compound, space group, case, functional, remark, mean atomic volume [Å³ per atom], experiment
tetragonal yttrium dicarbide, "I4/mmm, No. 139", +1% uniaxial strain along [110], PBEsol, -, 13.6, unstrained YC2 (I4/mmm): volume 13.95 Å³/atom (diffraction)
HfCu2, I4/mmm, -, r2SCAN, -, 14.8, -
CoNiB₂, "Amm2, No. 38", -, PBEsol, -, 7.7, -
Al6P5As, C222, at 1 GPa, PET-OMAD-S (machine-learned potential), -, 20.6, -
GaAl4N5, I4/m, -, PBEsol, -, 8.5, -
Bi2O2Se, I4/mmm, at 10 GPa, mBEEF, -, 16.9, Bi2O2Se (I4/mmm) at ambient pressure: volume 18.49 Å³/atom (diffraction)
K₂ThBr₆, "P3̄1m, No. 162", -, PET-OMat-S+D3(BJ) (machine-learned potential), -, 39.4, -
NbWSiC₃, "P3m1, No. 156", -1.6% biaxial strain in the (10-10) plane, r2SCAN, -, 12.2, -
InBiO₄, "P2/c, No. 13", -1.5% biaxial strain in the (001) plane, HSE06, -, 12.7, -
Lu₄N₂S₂Se, "C2/m, No. 12", -, r2SCAN, -, 20.3, -
Fr2KBiH2F4, I4/mmm, -, HSE06, -, 23.0, -
CaZn₂GaSi, "I4mm, No. 107", -, r2SCAN, -, 18.2, -
CuIn₄, "Pm3̄m, No. 221", -, r2SCAN, -, 26.1, -
ordered Hg₀.₈Zn₀.₂Se₀.₂Te₀.₈, "R3m, No. 160", -, PET-OMAD-S (machine-learned potential), -, 32.1, -
Cs₂LiIrBr₆, "P3̄m1, No. 164", -, PET-OMat-S (machine-learned potential), -, 34.1, -
K₄AuCl₃, "Pm3̄m, No. 221", -, r2SCAN, -, 32.7, -
ordered Sn₀.₁₂₅Si₀.₈₇₅C, "F4̄3m, No. 216", -, PBEsol, -, 11.0, -
L12 Pt₃In, -, +2.25% uniaxial strain along [111], PET-OMAD-S (machine-learned potential), -, 16.0, unstrained Pt3In (Pm-3m): volume 15.86 Å³/atom (diffraction)
Re₂MoS₄Se₂, "P6̄m2, No. 187", -, r2SCAN+D3(BJ), doubtful, 19.5, -
Cu₄PtAl₅, "P4/mmm, No. 123", -, MACE-MPA-0 (machine-learned potential), -, 13.6, -
c-boron nitride, -, +3.6% uniaxial strain along [111], CHGNet 0.3.0 (machine-learned potential), -, 6.1, unstrained BN (F-43m): volume 5.91 Å³/atom (diffraction)
YCu₄Zn₂, "I4/mmm, No. 139", +1.5% biaxial strain in the (001) plane, PBEsol, -, 14.5, -
ordered HgSn₂Se₂.₅Te₀.₅, "P3m1, No. 156", -, PBEsol, -, 25.8, -
PbMgSnS₃, "Imm2, No. 44", -, revTPSS, -, 23.0, -
Be₄MgSe₄Te, "Imm2, No. 44", -, PBEsol, -, 19.6, -
MoPt₂Zn, "P4/mmm, No. 123", -, r2SCAN, -, 14.7, -
wurtzite aluminum arsenide, "P6₃mc, No. 186", +1.2% uniaxial strain along [0001], PBEsol, -, 23.1, unstrained AlAs (F-43m): volume 22.67 Å³/atom (diffraction)
Hf3Si2, P4/mbm, +1% biaxial strain in the (001) plane, vdW-DF-cx, -, 17.8, -
K₂BaSnI₆, "R3, No. 146", -1.6% uniaxial strain along [11-20], r2SCAN, -, 49.1, -
TaNiSi, F-43m, -2% biaxial strain in the (001) plane, PBEsol, -, 14.4, -
Sr4Sb2O, I4mm, -, TM, doubtful, 30.2, -
chalcopyrite zinc silicon phosphide, -, -, PET-OMAD-S (machine-learned potential), -, 18.7, -